{"compound": "D022 NbPd3", "space_group": "I4/mmm", "method": "DFT (r2SCAN)", "magnetization M [Bohr magnetons per atom]": 0.00}
{"compound": "LaCoO3", "space_group": "R-3c", "method": "DFT (r2SCAN)", "heat of formation [eV atom⁻¹]": -2.54, "measured": "formation enthalpy -1232 kJ/mol, or -2.554 eV/atom (powder, 298.15 K, acid solution calorimetry)"}
{"compound": "La2AsI2", "space_group": "P-3m1, no. 164", "method": "linear response in PBEsol", "electron-phonon mass enhancement parameter λ": 0.21}
{"compound": "lithium palladium hydride (Li4PdH4)", "space_group": "P4/nmm, no. 129", "method": "DFT (r2SCAN)", "magnetization M [Bohr magnetons per atom]": 0.00}